Simulation summary

* tetragonal Nb3Mo5 [P4/mmm]: DFT-HSE06 volume 16 Å³/atom
* InSnBi [P-43m]: DFT-r2SCAN volume 32 Å³/atom
* orthorhombic C2H6Cl5SeTa [Cmc2_1]: rVV10 volume 17 Å³/atom
* orthorhombic C2N2S2Se [Pnma], under 1.5 GPa: PET-OMat-S+D3(BJ) (machine-learned potential) volume 17 Å³/atom [measured: C2N2S2Se (Pnma) at ambient pressure: volume = 20.37 Å³/atom (diffraction)]
* triclinic Al4BiAs2 [P1]: DFT-PBEsol volume 22 Å³/atom
* triclinic Ag2Sn3SiAs6 [P1]: DFT-r2SCAN volume 26 Å³/atom
* monoclinic TaPd7 [C2/m]: DFT (LDA) volume 14 Å³/atom
* orthorhombic Ag3Sn, +2% equibiaxial strain in (100): DFT-PBEsol volume 18 Å³/atom [measured: unstrained Ag3Sn (Pmmn): volume = 18.49 Å³/atom (diffraction)]